Computed values

Ca2AgAu4Sb3 (space group P-4m2) by r2SCAN meta-GGA → near-Fermi-level density of states (DOS, window half-width ≈ 0.2 eV) 0.286 states/eV per atom
Na2Pb2S3 (space group C2/m), -0.75% uniaxial strain parallel to [001] by HSE12 → computed band-gap energy 2.11 eV
Au5Pd (space group Cmmm) by vdW-DF3-opt2 → near-Fermi-level density of states (DOS, window half-width ≈ 0.2 eV) 0.318 states/eV per atom
CuHf3N4 (space group Pm-3m) by HSE12s → Poisson's ratio (Voigt–Reuss–Hill average) 0.261, longitudinal acoustic velocity (polycrystalline average) 6.254 km/s, polycrystalline shear wave velocity 3.559 km/s, Debye temperature derived from elastic moduli 526.6 K
Co3GaSc2 (space group R-3m), +0.5% uniaxial strain parallel to [1-100] by HSE06 hybrid DFT → lowest zone-center optical phonon frequency (negative if imaginary) 92.54 1/cm
LaS2Sc (space group R-3m), lattice parameters set to LaYS2 values by GGA-PBEsol → lowest zone-center optical phonon frequency (negative if imaginary) 92.74 1/cm, phonon-limited in-plane resistivity ρab at 300 K 28.73 uOhm cm, c-axis electron-phonon resistivity at 300 K 24.16 uOhm cm, λ 0.476, electron mean free path at 300 K 4.822 nm
Cl6SbTl (space group C2/m) by HSE06 hybrid DFT → computed Eg^dir 3.034 eV
famatinite Cu3SbS4 (space group I-42m), +1% uniaxial strain along [100] by HSE06 hybrid DFT → average volume per atom 19.8 Å³/atom; vs lab value: unstrained Cu3SbS4 (I-42m): volume = 19.55 Å³/atom (diffraction)
CsInSe2 (space group I-4m2) by WC → computed band-gap energy 0.94 eV; vs lab value: CsInSe2 (phase not stated): band gap = 2.81 eV
Si4TiW (space group P4/nmm) by r2SCAN meta-GGA → phonon-limited in-plane resistivity ρab at 300 K 25.91 uOhm cm, c-axis electron-phonon resistivity at 300 K 76.89 uOhm cm, λ 0.714, electron mean free path at 300 K 10.60 nm
NaSe3 (space group Imm2) by HSE06 hybrid DFT → ΔHf -0.40 eV per atom
ordered Mg0.6Zn0.4Se (space group I-4m2), +3% [110] uniaxial strain, lateral dimensions fixed by optB88-vdW → computed band-gap energy 1.85 eV
B1 AlN, -3.6% equibiaxial strain in (001) by r2SCAN meta-GGA → E(ε) − E(0) 39.13 meV/atom, ⟨σ∥⟩ (tension positive) -22.87 GPa
theta-Al2O3 by r2SCANh → computed Eg^dir 6.774 eV; vs lab value: Al2O3 (α (sapphire), R-3c): band gap = 8.8 eV
O5Sc2Sr2 (space group C2/m) by DFT-LDA (remark: doubtful: it includes the strain energy of another functional's geometry) → ΔHf -3.49 eV per atom
As4W3 (space group I4/mmm) by HSE06 hybrid DFT → average volume per atom 15.7 Å³/atom
AlAsIn2P2 (space group Cm) by GGA-PBEsol → ΔHf -0.29 eV per atom
AlGaSe4Sr (space group P4/nbm) by PBEsol+D3 → ΔHf -1.22 eV per atom
AlSn2Y (space group I4/mmm) by PET-OMat-S (machine-learned potential) → average volume per atom 23.9 Å³/atom
CrMo2Pt6Zn3 (space group Cmmm) by GGA-PBEsol (remark: not the ground state) → bulk modulus 226 GPa
Ba2CdGa2O6 (space group C2/m) by r2SCAN meta-GGA → lowest zone-center optical phonon frequency (negative if imaginary) -47.08 1/cm, ⟨ε∞⟩ 3.926, static refractive index n(0) averaged over directions 1.981
ordered Sc0.5In0.25Ga0.25N (space group Cmmm), +1.2% equibiaxial strain in (100) by TASK → computed band-gap energy 1.22 eV
ordered Ga0.5Al0.5P0.75Sb0.25 (space group R3m), under +4.5% shear between [0001] and [1-100] by MACE-MPA-0 (machine-learned potential) → E(ε) − E(0) 4.779 meV/atom, shear component of the stress tensor 1.504 GPa
O3Pt2S3Si2 (space group Cm) by SCAN+rVV10 → ΔHf -1.25 eV per atom